DFT results

Ga2S2Te [#109], -0.75% (110) biaxial strain by PBEsol => average volume per atom 25.0 Å3/atom
Mo6B3C [#38], -0.5% (001) biaxial strain by SevenNet-0 (machine-learned potential) => average volume per atom 11.5 Å3/atom
AlN, -0.5% [0001] uniaxial strain by LDA => average volume per atom 10.2 Å3/atom [experiment: unstrained AlN (P63mc): volume = 10.43 Å³/atom (diffraction)]
HgMg3S2Te2 [#156] by r2SCAN+SOC => average volume per atom 28.3 Å3/atom
Ag2TlBiCl6 [#146] by PBEsol => average volume per atom 27.2 Å3/atom
LiAlI4 [#82] by PBEsol (remark: doubtful: it relaxed to a cell whose proportions differ from the given one's by over 8%) => average volume per atom 39.1 Å3/atom
RuPt [#187] by OFR2 => average volume per atom 14.3 Å3/atom
ZrNbAl4 [#216], -0.5% (001) biaxial strain by PBEsol => average volume per atom 16.3 Å3/atom
Zr2Pd3Ag [#99] by r²SCAN => average volume per atom 17.6 Å3/atom
NbAu2Zn3 [#123] by HSE12s => average volume per atom 16.0 Å3/atom
MoAl [#194] by MS-B86bl => average volume per atom 15.5 Å3/atom
Ga5PAs4 [#119], -1.6% (001) biaxial strain by TM (remark: doubtful: the cell may not be fully relaxed) => average volume per atom 21.6 Å3/atom